{"compound": "monoclinic Cu₂In₂SO₃", "space_group": "Cm", "method": "r2SCAN meta-GGA", "remark": "doubtful: the cells may differ in a second way, such as a distortion that only some of them made, so their differences needn't come from the stated change", "orientationally averaged effective hole mass (harmonic average) [m_0]": 1.543, "max. Γ phonon freq. (computed cell) [cm⁻¹]": 596.8, "ΔE_mix vs. R3̄m CuInO₂ and R3̄m CuInS₂ [meV/atom]": 84.68}
{"compound": "tetragonal MgSeO₄", "space_group": "I4̄", "method": "DFT-LDA", "computed minimum vertical band gap [eV]": 4.166}
{"compound": "monoclinic ZrTi₂N", "space_group": "C2/m", "method": "HISS", "volume per atom [A^3/atom]": 14.9}
{"compound": "tetragonal BeGeN₂", "space_group": "I4̄2d", "method": "DFT (PBEsol)", "static dielectric constant κ": 9.5}
{"compound": "Fe3Al", "space_group": "Fm-3m", "method": "HSE12s", "computed bandgap [eV]": 0.00, "observed": "band gap 0 eV (metallic, no gap)"}
{"compound": "SrAg2AlGe", "space_group": "C2", "method": "PET-MAD-S 1.6 (machine-learned potential)", "max. Γ phonon freq. (computed cell) [cm⁻¹]": 262.9}
{"compound": "Na2Au2SnPbO4", "space_group": "C2", "system": "on the lattice of Ag2Au2SnPbO4", "method": "HISS+SOC", "computed minimum vertical band gap [eV]": 2.335}
{"compound": "orthorhombic PSF₃", "space_group": "Pmn2₁", "method": "DD-PBE0", "computed minimum vertical band gap [eV]": 8.909}
{"compound": "Mo3Rh2Cu3", "space_group": "P-4m2", "method": "r²SCAN+SOC", "mean density of states in a window of roughly ±0.2 eV centred on EF [states/eV per atom]": 0.709}
{"compound": "tetragonal MgLiCuSnS₄", "space_group": "I4̄", "system": "+1% biaxial strain in the (001) plane", "method": "HSE06 hybrid DFT", "frequency of the lowest Γ-point optical mode (negative values denote imaginary frequencies) [cm⁻¹]": 83.97}
{"compound": "Pb4Se2STe", "space_group": "Cm", "system": "+1% uniaxial strain along [001]", "method": "HISS+SOC", "strain energy [meV/atom]": 0.233, "axial stress under uniaxial loading (tensile positive) [GPa]": -0.230}
{"compound": "triclinic NaLiNi₂O₄", "space_group": "P1̄", "method": "DFT (PBEsol)", "remark": "doubtful: two programs disagree under PBEsol", "spin polarization near EF [%]": 58.01}
{"compound": "wurtzite InN", "system": "-1.5% uniaxial strain along [1-100]", "method": "PBEsol+D3", "volume per atom [A^3/atom]": 15.6, "observed": "unstrained InN (P63mc): volume 15.39 Å³/atom (diffraction)"}
{"compound": "MgCuSi", "space_group": "P4/nmm", "method": "DFT (PBEsol)", "mean density of states in a window of roughly ±0.2 eV centred on EF [states/eV per atom]": 0.280}
{"compound": "Sc3TiN4", "space_group": "Cmmm", "method": "MS1", "ΔHf [eV atom⁻¹]": -1.95}
{"compound": "rhombohedral NiF₃", "space_group": "R3̄c", "method": "r2SCAN meta-GGA", "ρ [g/cm³]": 4.511, "mean nearest-neighbour (NN) spacing [Å]": 1.858, "a-axis lattice constant [Å]": 4.786, "unit-cell edge length c [Å]": 12.88, "average distance d_avg from Ni to the 6 nearest atoms [Å]": 1.858}
{"compound": "CuPt2NiAl4", "space_group": "Cmmm", "method": "PET-OMat-S (machine-learned potential)", "remark": "doubtful: it relaxed to a cell whose proportions differ from the given one's by over 8%", "volume per atom [A^3/atom]": 13.7}
{"compound": "trigonal Ta₄NbVC₃", "space_group": "P3m1", "method": "HSE06 hybrid DFT", "volume per atom [A^3/atom]": 13.3}
{"compound": "monoclinic Rb₄Pd₂As₃P", "space_group": "Pm", "method": "DFT (PBEsol)", "remark": "doubtful", "relative permittivity εr (electronic contribution, averaged over directions)": 7.747, "static refractive index n(0) averaged over directions": 2.783}
{"compound": "zinc-blende CuBr", "method": "DFT (PBEsol)", "ΔHf [eV atom⁻¹]": -0.34, "observed": "formation enthalpy -104.6 kJ/mol (sphalerite)"}
{"compound": "Ba3GeS4O", "space_group": "R3m", "method": "HSE06 hybrid DFT", "remark": "doubtful", "orientationally averaged effective hole mass (harmonic average) [m_0]": 1.678}
{"compound": "NaLi3Cl3Br", "space_group": "Pm-3m", "method": "DFT (PBEsol)", "relative permittivity εr (electronic contribution, averaged over directions)": 3.021, "static refractive index n(0) averaged over directions": 1.738, "signed birefringence (nε − nω)": 0.000}
{"compound": "rhombohedral CaLa₂ZrO₆", "space_group": "R3", "method": "DFT (PBEsol)", "remark": "without LO-TO splitting", "highest phonon wavenumber at q = 0 (without LO–TO splitting) [cm⁻¹]": 641}
{"compound": "δ-Sb₂Te", "system": "+3% biaxial strain in the (0001) plane, other dimensions held", "method": "rev-vdW-DF2", "mean density of states in a window of roughly ±0.2 eV centred on EF [states/eV per atom]": 0.054, "strain energy [meV/atom]": 17.21, "average in-plane normal stress (+ tensile, − compressive) [GPa]": 2.747}